TM run on Cu1 Ge1 O1 S1 (space group P4/nmm) (remark: doubtful: it includes the strain energy of another functional's geometry) finished: E_form = -0.5 eV atom⁻¹
r2SCAN run on Sc-Au-In-Sn compound Sc8Au6InSn (space group C2/m) finished: E_form = -0.8 eV atom⁻¹
MACE-MPA-0 (machine-learned potential) run on lead mercury sulfide Pb2HgS3 (space group Immm) finished: E_form = -0.3 eV atom⁻¹
LDA run on V-Pt compound VPt3 (space group P63/mmc), FM ordering (remark: doubtful: it includes the strain energy of another functional's geometry) finished: E_form = -0.4 eV atom⁻¹ [measured: VPt3 (I4/mmm): formation enthalpy = -110 kJ/mol (direct synthesis calorimetry at 1473 K)]
vdW-DF2 run on ordered TiSe0.25Te1.75 (space group P3m1) finished: E_form = -0.6 eV atom⁻¹
r2SCAN run on MgCd3S4 (space group P21/m) finished: E_form = -0.9 eV atom⁻¹
r2SCAN run on barium gadolinium sulfide BaGd2S3 (space group C2/m) finished: E_form = -2.3 eV atom⁻¹
MACE-MPA-0 (machine-learned potential) run on Ti-Ta-Ni compound Ti2TaNi (space group P4/mmm) (remark: doubtful: it relaxed to a cell whose proportions differ from the given one's by over 8%) finished: E_form = -0.2 eV atom⁻¹
r2SCAN run on yttrium iron arsenide Y6FeAs2 (space group P-62m) (remark: doubtful) finished: E_form = -0.7 eV atom⁻¹
r2SCAN run on aluminum indium chromium oxide AlInCr2O8 (space group P-3m1) finished: E_form = -2.0 eV atom⁻¹
optB86b-vdW run on Na-Cd-Zn-Sn compound Na4CdZnSn2 (space group C2/m) (remark: doubtful: it includes the strain energy of another functional's geometry) finished: E_form = -0.2 eV atom⁻¹
revTPSS run on SnNi3Au3In3 (space group P3m1) (remark: doubtful: it includes the strain energy of another functional's geometry) finished: E_form = 0.0 eV atom⁻¹
SOGGA run on Y5ScIn2O2 (space group Amm2) (remark: doubtful: it includes the strain energy of another functional's geometry) finished: E_form = -1.5 eV atom⁻¹
MACE-MPA-0 (machine-learned potential) run on WTa5Ti2 (space group P-4m2) finished: E_form = 0.1 eV atom⁻¹
vdW-DF2 run on Zr2PtS2Se4 (space group P3m1) (remark: doubtful: it includes the strain energy of another functional's geometry) finished: E_form = -1.1 eV atom⁻¹
LDA run on CH3BCl5NSi (space group P21/m) finished: E_form = -1.0 eV atom⁻¹
r2SCAN run on Ti-Nb-Ni compound Ti2Nb4Ni9 (space group P-1) finished: E_form = -0.2 eV atom⁻¹
RPA@r²SCAN run on tantalum rhodium boride TaRh2B4 (space group Immm) finished: E_form = -0.5 eV atom⁻¹
PBEsol run on Co-Pb compound CoPb2 (space group Fddd) finished: E_form = 0.3 eV atom⁻¹
HSE06 run on Br2 H1 K1 (space group I4/mcm) finished: E_form = -1.1 eV atom⁻¹
PBEsol run on CoNi2Ag3Al6 (space group Pm) finished: E_form = -0.3 eV atom⁻¹
HSE06 run on Pd-Pt-Al compound Pd2Pt2Al (space group I4/mmm) (remark: doubtful: it includes the strain energy of another functional's geometry) finished: E_form = -0.6 eV atom⁻¹
SevenNet-0 (machine-learned potential) run on scandium palladium boride Sc2Pd6B (space group Fm-3m) finished: E_form = -0.8 eV atom⁻¹
PBEsol run on titanium tungsten carbide Ti2WC2 (space group P4/mbm) finished: E_form = -0.5 eV atom⁻¹